Simulation summary

Ag2Hf2NbPO10 [C2] by r2SCAN+D3(BJ) (remark: doubtful: it includes the strain energy of another functional's geometry) => enthalpy of formation -2.58 eV/atom
NaTi2BiO6 [R3] by DFT-LDA (remark: doubtful: it includes the strain energy of another functional's geometry) => enthalpy of formation -2.68 eV/atom
gallium niobate [I-4m2], at the lattice parameters of AlNbO4 by HSE06 hybrid DFT => calculated bandgap 3.23 eV
SnCoGe [F-43m] by r2SCAN meta-GGA => intrinsic resistivity at 300 K 20.5 μΩ cm
ordered In0.5Ga0.5As [P3m1] by DFT (PBEsol) => enthalpy of formation -0.23 eV/atom
ordered Cd0.2Zn0.8Se [I-4m2] by DFT (PBEsol) => enthalpy of formation -0.64 eV/atom
Zn5NiO6 [C2/m], applied [100]–[010] shear of +3% by rigid-ion Morse (force field) => minimum optical phonon frequency ω_min at the Γ point (imaginary modes negative) 150.3 cm-1
LaRhBN [P4/nmm] by DFT-LDA => average volume per atom 13.5 A^3/atom
TaNbGe [Fmmm], +1% [001] uniaxial strain by r2SCAN meta-GGA => average volume per atom 17.0 A^3/atom
Li2CaBr4 [C2/m] by DFT (PBEsol) => enthalpy of formation -1.87 eV/atom
MgAu5Al [P4/mmm] by PET-OMat-S (machine-learned potential) => bulk modulus B 108 GPa
TaNb2Mn [Immm] by HISS => calculated bandgap 0.00 eV
ordered AlP0.2As0.8 [I-4m2] by DFT (PBEsol) (remark: doubtful) => electron effective mass 0.32 m0
Ag6AsPS8 [Pm], -2.4% [100] uniaxial strain by r2SCAN meta-GGA => strain energy 0.788 meV per atom, uniaxial stress (+ tensile, − compressive) -0.467 GPa
cubic strontium titanate [Pm-3m] by TM => calculated bandgap 1.95 eV [experiment: band gap = 3.25 eV (cubic perovskite)]
alpha-boron [R-3m], ε_biax = +2.4% in the (0001) plane by HISS => calculated bandgap 2.78 eV [experiment: unstrained B (β (rhombohedral), R-3m): band gap = 1.6 eV]
discandium carbide [R-3m] by DFT-LDA => average volume per atom 16.8 A^3/atom
Sc2Ru3Ni [R-3m] by PET-OMat-S (machine-learned potential) => average volume per atom 15.7 A^3/atom
NbSi3C4 [P3m1] by HSE06 hybrid DFT (remark: doubtful: it includes the strain energy of another functional's geometry) => enthalpy of formation -0.07 eV/atom
In3AlAs2Sb2 [Fmm2] by DFT (PBEsol) => average volume per atom 29.9 A^3/atom
CsLiSnBr4Cl2 [C2] by DFT (PBEsol) => G_H 4.67 GPa, aggregate Young's modulus Y (VRH) 12.40 GPa, highest Γ-point phonon frequency of the simulation cell 290.8 cm-1, mixing energy relative to CsLiSnCl6 and CsLiSnBr6 in the P312 structure -0.184 meV per atom, Voigt-Reuss-Hill Poisson ratio ν_VRH 0.328, longitudinal sound speed in the polycrystalline material 2.303 km/s
rhombohedral aluminum carbide, -1.5% [1-100] uniaxial strain by r2SCAN meta-GGA => calculated bandgap 1.50 eV [experiment: unstrained Al4C3 (R-3m): band gap = 2.3 eV (single crystal, optical absorption)]
strontium hexafluoroplumbate [R-3m] by r2SCAN meta-GGA => calculated smallest direct gap 3.582 eV
RbLiZrF6 [P312] by DFT (PBEsol) => single-crystal elastic constant C33 33.06 GPa, single-crystal elastic constant C44 11.73 GPa, Voigt-Reuss-Hill Poisson ratio ν_VRH 0.303, longitudinal sound speed in the polycrystalline material 3.510 km/s, shear sound speed (polycrystalline) 1.866 km/s, θ_D from the mean sound velocity 240.5 K